Computed values

Formula, Symmetry, System, Method, Remark, Result, measured
SbGa5N5As, P3m1, -, r2SCAN+rVV10, -, N(E) within ~0.4 eV of E_F 0.072 states/eV per atom, -
FeNi2, "Pnma, #62", -, DFT (LDA), -, N(E) within ~0.4 eV of E_F 0.985 states/eV per atom; spin polarization near E_F -50.04 %; largest on-site spin moment 2.663 μB, -
TaNb2Co2Al7, "Cm, #8", -, DFT-PBEsol, -, N(E) within ~0.4 eV of E_F 0.663 states/eV per atom, -
Sc3HfAg4, "I4/mmm, #139", "I4/mmm configuration, 42% heteroatomic pairs", TM, -, N(E) within ~0.4 eV of E_F 1.072 states/eV per atom, -
Ta3FeCo7Sn, R3m, at 12 GPa, DFT-r2SCAN, -, N(E) within ~0.4 eV of E_F 0.985 states/eV per atom; spin polarization near E_F -21.85 %; largest on-site spin moment 2.116 μB, -
Mn3Sn2, "Pnma, #62", "biaxial ε_∥ = -2.25%, (001) plane", mTASK, -, N(E) within ~0.4 eV of E_F 0.423 states/eV per atom; spin polarization near E_F -45.91 %; largest on-site spin moment 3.658 μB, "unstrained Mn3Sn2 (Pnma): ordered moment 2.3 μB (powder, for Mn, neutron diffraction at low temperature)"
C18H10F2N2O4, P-1, -, r2SCAN-L, -, N(E) within ~0.4 eV of E_F 0.092 states/eV per atom, -
BaIrAlO6, "P312, #149", -, DFT-PBEsol, -, N(E) within ~0.4 eV of E_F 0.647 states/eV per atom, -
Zr4NO, "I4_1md, #109", uniaxially strained by -2% along [001], SCAN+rVV10, "doubtful: the average over energy may be far from the value at the Fermi level itself, and can even change the other way", N(E) within ~0.4 eV of E_F 0.465 states/eV per atom, -
C10H12Cl2AgN4O2, "P-1, #2", external pressure of 6 GPa, HSE06+D3(BJ), "doubtful: the average over energy may be far from the value at the Fermi level itself, and can even change the other way", N(E) within ~0.4 eV of E_F 0.073 states/eV per atom, -
potassium cobalt fluoride, "P4/mmm, #123", "uniaxial ε_[001] = +1.5%, ε_⊥ = 0", DFT-r2SCAN, -, "N(E) within ~0.4 eV of E_F 0.694 states/eV per atom; largest on-site spin moment 2.734 μB; strain energy per atom 0.836 meV per atom; uniaxial stress (+ tensile, − compressive) 2.331 GPa", "unstrained KCoF3 (P4/mmm): ordered moment 3.33 μB (powder, for Co, neutron diffraction)"
silver aluminum sulfide, "Amm2, #38", -, SOGGA, -, N(E) within ~0.4 eV of E_F 0.115 states/eV per atom, -